DFT results

HSE run on HfTe2, neutral tellurium-on-hafnium antisite defect in a sheet, calculated in a cell of 36 atoms finished: calculated HOMO-LUMO gap = 0.000 eV
PBE+SOC run on rhombohedral Sb (R-3m), (0001) surface, 7.4 Å film finished: vacuum work function = 4.3 eV; vs experimental value: Sb (rhombohedral, R-3m): work function = 4.6 eV
GGA-PBE run on Ta2C, slab model of the (10-10) surface, ca. 8 Å thick, outermost tantalum exchanged for tungsten finished: vacuum work function = 4.0 eV
r²SCAN run on ordered Hf0.5Ti0.5O2 (I4_1/a) finished: ΔEf = -3.5 eV per atom; vs experimental value: HfTiO4 (orthorhombic alpha-PbO2 type, disordered, Pbcn): formation enthalpy = -2034 kJ/mol, or -3.513 eV/atom (powder, 298 K, oxide-melt solution calorimetry with tabulated oxide enthalpies)
DFT-LDA run on Bi2Te3-type In2Te3 (R-3m) finished: calculated VBM–CBM gap = 0.0 eV; vs experimental value: In2Te3 (F-43m): band gap = 1.0 eV (298 K)
HSEsol run on 2H-SiC(10-10) surface (P6_3mc), slab thickness 13.4 Å, H-passivated finished: IP = 5.6 eV
GGA-PBE run on AlGa2P3(11-20) surface (P3m1), t_film = 7.8 Å finished: IP = 5.5 eV
GGA-PBEsol run on B27-TiB(001) surface, t_film = 9.1 Å finished: average nearest-neighbor distance ⟨dNN⟩ = 2.015 Å, film thickness (nucleus to nucleus) = 7.979 Å, minimum interatomic distance = 1.740 Å